Formula, Space group, Functional, Volume per atom [Å³ per atom], experiment
Na2ZnGe2S6, Cc, MS2, 23, "volume = 22.68 Å³/atom (293 K, diffraction)"
Ho2Ba3P4S16, Pbcn, RPBE, 28, "volume = 24.58 Å³/atom (293 K, diffraction)"
rubidium cobalt trifluoride, Pm-3m, HSE06, 14, -
A-type lanthanum(III) oxide, -, revPBE+D3, 16, La2O3 (Ia-3): volume = 18.62 Å³/atom (diffraction)